Simulation summary

HISS predicts that Zr₂VMo₂ in R3̄m, No. 166 (remark: without LO-TO splitting) has a highest Γ-point phonon frequency of 233 cm⁻¹. rSCAN predicts that Zr2Sn in I4/mmm (remark: doubtful: it includes the strain energy of another functional's geometry) has a formation energy from the elements of -0.47 eV/atom. HISS+SOC predicts that BeHg₃Te₂S₂ in Cmm2, No. 35 has a theoretical E_gap of 1.16 eV. r²SCAN predicts that Hf₄AsGaN₂ in P6̄m2, No. 187 (fixed Hf₄AuGaN₂ cell) has a theoretical E_gap of 0.00 eV. r²SCAN gives Mg2SnO4 in Pbam (remark: without LO-TO splitting) a highest Γ-point phonon frequency of 704 cm⁻¹. HSE06 gives ScRhPdCd in F4̄3m, No. 216 (fixed ScRhNiCd cell) a lowest optical phonon frequency at Γ (imaginary shown as negative) of 157.8 cm⁻¹. PBEsol gives HgSn2ZnSe4 in C2/m a formation energy from the elements of -0.34 eV/atom. PBEsol gives Zr₃MoSi₂Ge₂ in Pmm2, No. 25 (remark: without LO-TO splitting) a highest Γ-point phonon frequency of 361 cm⁻¹. In the lab, unstrained LaAlO3 (R-3c) shows a band gap of 5.6 eV (single crystal, optical measurement). HSE06 predicts that rhombohedral LaAlO3 in R-3c (+2.4% uniaxial strain along [1-100], other dimensions held) has a theoretical E_g^dir of 5.179 eV. PBEsol gives TaNi₂Si₂ in Fmmm, No. 69 an electronic DOS in a window of about ±0.4 eV centered on the Fermi energy of 0.513 states/eV per atom and a maximum zone-centre phonon frequency ω_max of the modelled cell of 560.1 cm⁻¹. PBEsol gives Mg₂LaBiO₆ in R3̄, No. 148 a Debye temperature from elastic constants of 457.4 K. LDA gives ZnHg3Se4 in Amm2 a lowest optical phonon frequency at Γ (imaginary shown as negative) of 15.54 cm⁻¹.